First-principles data

Experimentally, HgCsCl3 (Pm-3m) has a volume of 32.20 Å³/atom (diffraction).
Task: estimate the r²SCAN+rVV10 result for cubic HgCsCl₃.
Answer: volume 29 Å³/atom

Measurements on ReTeS (F-43m) find a volume of 21.11 Å³/atom (296 K, diffraction).
Task: estimate the r²SCAN+rVV10 result for ReTeS in F-43m.
Answer: volume 21 Å³/atom

Task: estimate the DFT (r2SCAN) result for ThNBr in P4/nmm.
Answer: volume 22 Å³/atom

Task: estimate the DFT (r2SCAN) result for Ba(BrO3)Br in Cmc21.
Answer: volume 25 Å³/atom

Task: estimate the optB86b-vdW result for GaAlPSe in R-3m.
Answer: volume 23 Å³/atom

Q: What does DFT (r2SCAN) give for LiBaPd in P63/mmc?
A: The volume is 27 Å³/atom.

Q: What does DFT (r2SCAN) give for epsilon-FeSi in P2₁3?
A: The volume is 11 Å³/atom.

Measurements on HfCs2I6 (Fm-3m) find a volume of 43.46 Å³/atom (diffraction).
Task: estimate the r²SCAN+rVV10 result for vacancy-ordered double perovskite HfCs₂I₆.
Answer: volume 43 Å³/atom

In experiments on CuAlO2 (R-3m), the volume is 10.04 Å³/atom (diffraction).
Q: What does hybrid DFT (HSE06) give for delafossite CuAlO2 in R-3m?
A: The volume is 10 Å³/atom.

Task: estimate the DFT (PBE) result for In₃Pt₂ in P3̄m1.
Answer: volume 21 Å³/atom

Experimentally, WO3 (P4/nmm) has a volume of 13.83 Å³/atom (diffraction).
Q: What does r²SCAN+rVV10 give for WO3 in P21/c?
A: The volume is 13 Å³/atom.

Q: What does DFT (r2SCAN) give for Bi₅Li₃I₁₂ in R3?
A: The volume is 42 Å³/atom.

Q: What does DFT (r2SCAN) give for NaTaB₂O₆ in R3̄?
A: The volume is 11 Å³/atom.

Task: estimate the DFT (r2SCAN) result for Zn₃S₂Cl₂ in Pm.
Answer: volume 22 Å³/atom

In experiments on Cd2PCl2 (P21/c), the volume is 23.90 Å³/atom (diffraction).
Task: estimate the DFT (r2SCAN) result for Cd₂PCl₂ in C2/m (non-spin-polarized).
Answer: volume 24 Å³/atom

In the lab, Al2Ti (Cmmm) shows a volume of 16.09 Å³/atom (diffraction).
Task: estimate the DFT (r2SCAN) result for r-Al₂Ti.
Answer: volume 16 Å³/atom